DFT results

When ScTiN2 (#129) (2/2 superlattice) is calculated with r2SCAN, the ρph(300 K) in the ab plane is 45.29 μΩ-cm, the phonon-limited resistivity along the c axis at 300 K is 185.1 μΩ-cm, the electron-phonon interaction constant lambda is 0.834 and the average distance an electron travels between collisions at 300 K is 3.291 nm.
In the lab, unstrained W (Im-3m) shows an electron–phonon coupling constant of 0.28 (bulk value). In the lab, unstrained W (bcc, Im-3m) shows a resistivity of 5.65 μΩ cm (300 K) and a resistivity of 5.6 μΩ cm (298 K). When W (Im-3m) (-1% biaxial strain in the (001) plane) is calculated with PBEsol, the ρph(300 K) in the ab plane is 4.890 μΩ-cm, the phonon-limited resistivity along the c axis at 300 K is 5.059 μΩ-cm, the electron-phonon interaction constant lambda is 0.298 and the average distance an electron travels between collisions at 300 K is 17.36 nm.
Experimentally, TaGeSi (P6222) has a resistivity of 60 μΩ cm (298 K). When TaGeSi (#107) is calculated with PBEsol, the ρph(300 K) in the ab plane is 9.108 μΩ-cm, the phonon-limited resistivity along the c axis at 300 K is 12.46 μΩ-cm, the electron-phonon interaction constant lambda is 0.274 and the average distance an electron travels between collisions at 300 K is 13.74 nm.
When TaTi2C3 (#164) is calculated with PBEsol, the ρph(300 K) in the ab plane is 16.12 μΩ-cm, the phonon-limited resistivity along the c axis at 300 K is 14.23 μΩ-cm, the electron-phonon interaction constant lambda is 0.409 and the average distance an electron travels between collisions at 300 K is 8.396 nm.
When CaSi2 (R-3m) is measured, the resistivity is 33.2 μΩ cm (3-layer polytype, polycrystal, 273 K). We ran PBEsol on 3R-CaSi2 (#166) and found that its ρph(300 K) in the ab plane is 40.08 μΩ-cm, its phonon-limited resistivity along the c axis at 300 K is 27.68 μΩ-cm, its electron-phonon interaction constant lambda is 0.166 and its average distance an electron travels between collisions at 300 K is 13.28 nm.
Measurements on unstrained TiN (Fm-3m) find a resistivity of 21.7 μΩ cm (bulk). Measurements on unstrained TiN (face-centred cubic, Fm-3m) find a resistivity of 21.7 μΩ cm. When δ-TiN (+2.4% [111] uniaxial strain, lateral dimensions fixed) is calculated with r2SCAN, the ρph(300 K) in the ab plane is 19.15 μΩ-cm, the phonon-limited resistivity along the c axis at 300 K is 20.12 μΩ-cm, the electron-phonon interaction constant lambda is 0.822 and the average distance an electron travels between collisions at 300 K is 3.271 nm.
Measurements on unstrained NaAlSi (anti-PbFCl type, tetragonal, P4/nmm) find a resistivity of 900 μΩ cm (single crystal, in the basal plane, 300 K, four-terminal resistivity). Measurements on unstrained NaAlSi (tetragonal anti-PbFCl type, P4/nmm) find a resistivity of 19700 μΩ cm (along c, 300 K, electrical transport). When NaAlSi (#129) ((001) in-plane biaxial strain of -2%) is calculated with PBEsol (remark: doubtful), the ρph(300 K) in the ab plane is 87.08 μΩ-cm, the phonon-limited resistivity along the c axis at 300 K is 1258 μΩ-cm, the electron-phonon interaction constant lambda is 0.377 and the average distance an electron travels between collisions at 300 K is 6.725 nm.
As measured, unstrained Ti (P63/mmc) has a resistivity of 45.35 μΩ cm (single crystal, in the basal plane, 273 K), a resistivity of 48 μΩ cm (single crystal, along c, 273 K) and an electron–phonon coupling constant of 0.38 (empirical, from tunnelling, Tc and specific heat). When Ti (#225) (+1.6% equibiaxial strain in (111), other strain components zero) is calculated with PBEsol, the ρph(300 K) in the ab plane is 39.56 μΩ-cm, the phonon-limited resistivity along the c axis at 300 K is 40.23 μΩ-cm, the electron-phonon interaction constant lambda is 1.206 and the average distance an electron travels between collisions at 300 K is 1.553 nm.
We ran r2SCAN on MoTiC2 (#164) and found that its ρph(300 K) in the ab plane is 62.72 μΩ-cm, its phonon-limited resistivity along the c axis at 300 K is 89.02 μΩ-cm, its electron-phonon interaction constant lambda is 0.913 and its average distance an electron travels between collisions at 300 K is 2.572 nm.
When Hf2Au (#139) ((001) in-plane biaxial strain of +0.8%) is calculated with PBEsol, the ρph(300 K) in the ab plane is 29.81 μΩ-cm, the phonon-limited resistivity along the c axis at 300 K is 31.79 μΩ-cm, the electron-phonon interaction constant lambda is 0.345 and the average distance an electron travels between collisions at 300 K is 7.644 nm.
When ZrCu (amorphous) is measured, the resistivity is 178 μΩ cm (metallic glass). When ZrCu (P4/nmm) is calculated with r2SCAN, the ρph(300 K) in the ab plane is 17.34 μΩ-cm, the phonon-limited resistivity along the c axis at 300 K is 24.47 μΩ-cm, the electron-phonon interaction constant lambda is 0.409 and the average distance an electron travels between collisions at 300 K is 6.124 nm.
In experiments on ZrB2 (P6/mmm), the resistivity is 9 μΩ cm and the resistivity is 9.2 μΩ cm (298 K). We ran PBEsol on AlB2-type ZrB2 (#191) and found that its ρph(300 K) in the ab plane is 4.496 μΩ-cm, its phonon-limited resistivity along the c axis at 300 K is 5.647 μΩ-cm, its electron-phonon interaction constant lambda is 0.115 and its average distance an electron travels between collisions at 300 K is 50.81 nm.
When ZrTaC2 (#123) (1/1 superlattice) is calculated with PBEsol (remark: doubtful), the ρph(300 K) in the ab plane is 18.25 μΩ-cm.
In the lab, unstrained AuIn2 (Fm-3m) shows a resistivity of 6.3 μΩ cm (273 K). We ran r2SCAN on AuIn2 (Fm-3m) (+1% uniaxial strain along [001]) and found that its ρph(300 K) in the ab plane is 8.041 μΩ-cm, its phonon-limited resistivity along the c axis at 300 K is 7.799 μΩ-cm, its electron-phonon interaction constant lambda is 0.415 and its average distance an electron travels between collisions at 300 K is 14.97 nm.
We ran PBEsol on NaAg2 (#227) ((001) in-plane biaxial strain of +1.5%) and found that its ρph(300 K) in the ab plane is 5.512 μΩ-cm, its phonon-limited resistivity along the c axis at 300 K is 5.518 μΩ-cm, its electron-phonon interaction constant lambda is 0.188 and its average distance an electron travels between collisions at 300 K is 25.88 nm.
When NiAl2 (#164) is calculated with r2SCAN, the ρph(300 K) in the ab plane is 6.585 μΩ-cm, the phonon-limited resistivity along the c axis at 300 K is 6.348 μΩ-cm, the electron-phonon interaction constant lambda is 0.252 and the average distance an electron travels between collisions at 300 K is 16.43 nm.